First-principles data

r2SCAN+U predicts that Ba3CdCo2O6 (Pnma) has a shear modulus of 32 GPa and a Young's modulus of elasticity of 87 GPa.
r2SCAN+rVV10 gives GaMg2SbTe2 (P3m1, no. 156) a shear modulus of 18 GPa and a Young's modulus of elasticity of 46 GPa.
LDA gives BN (F-43m) a shear modulus of 404 GPa and a Young's modulus of elasticity of 908 GPa. In the lab, BN (F-43m) shows a shear modulus of 399 GPa (zincblende, single crystal, Brillouin scattering) and a Young's modulus of 850 GPa (cubic, polycrystal, bulk, 100 nm indent depth, nanoindentation).
r²SCAN gives Li2MgSc4Ge2Si6O24 (P-1) a shear modulus of 56 GPa and a Young's modulus of elasticity of 135 GPa.
r2SCAN+U gives V2O3F (Pmma) a shear modulus of 90 GPa and a Young's modulus of elasticity of 230 GPa.
r²SCAN predicts that TaCdBa2O6 (Fm-3m, no. 225) has a shear modulus of 59 GPa and a Young's modulus of elasticity of 152 GPa.
r²SCAN predicts that AlSiCN (Pmn2_1, no. 31) has a shear modulus of 160 GPa and a Young's modulus of elasticity of 386 GPa.
r2SCAN+rVV10 gives Zn4Al13O26N2F (P-1, no. 2) a shear modulus of 81 GPa and a Young's modulus of elasticity of 208 GPa.
r²SCAN predicts that Ru3BaO6 (Cmcm, no. 63) has a shear modulus of 32 GPa and a Young's modulus of elasticity of 86 GPa.
r2SCAN+rVV10 predicts that Sc10O6Se9 (C2/m, no. 12) has a shear modulus of 56 GPa and a Young's modulus of elasticity of 139 GPa.
r²SCAN predicts that InZr2N MAX phase has a shear modulus of 86 GPa and a Young's modulus of elasticity of 215 GPa.
r2SCAN+rVV10 predicts that zirconium selenite (P2_1/c, no. 14) has a shear modulus of 19 GPa and a Young's modulus of elasticity of 50 GPa.
r²SCAN predicts that Nd2Co3Al9 (Cmcm) has a shear modulus of 78 GPa and a Young's modulus of elasticity of 190 GPa.
r2SCAN+rVV10 gives MgGe3Te4 (Cm) a shear modulus of 28 GPa and a Young's modulus of elasticity of 68 GPa.
r²SCAN predicts that KSbO3 (R-3) has a shear modulus of 37 GPa and a Young's modulus of elasticity of 95 GPa.
r²SCAN predicts that LaAl3O6 (C2/m) has a shear modulus of 85 GPa and a Young's modulus of elasticity of 215 GPa.
r²SCAN gives NiBa4O5 (P4/nmm, no. 129) a shear modulus of 39 GPa and a Young's modulus of elasticity of 102 GPa.
r²SCAN gives HgZnSi2As4 (I-42m) a shear modulus of 38 GPa and a Young's modulus of elasticity of 97 GPa.
r2SCAN+U predicts that Ir2Rh4Pt3Ni3O18 (P3, no. 143) has a shear modulus of 98 GPa and a Young's modulus of elasticity of 257 GPa.
r2SCAN+rVV10 gives Ta2As (Pnnm, no. 58) a shear modulus of 103 GPa and a Young's modulus of elasticity of 266 GPa.
r2SCAN+D4 predicts that GeNb9O9Cl20F (Cm, no. 8) has a shear modulus of 19 GPa and a Young's modulus of elasticity of 46 GPa.
r²SCAN gives AlCo3Fe2 (Cmmm, no. 65) a shear modulus of 122 GPa and a Young's modulus of elasticity of 306 GPa.
r²SCAN predicts that IrBa2H5 (P4/nmm, no. 129) has a shear modulus of 19 GPa and a Young's modulus of elasticity of 50 GPa.
r2SCAN+rVV10 gives PtIrHfScSb2 (R3m, no. 160) a shear modulus of 70 GPa and a Young's modulus of elasticity of 182 GPa.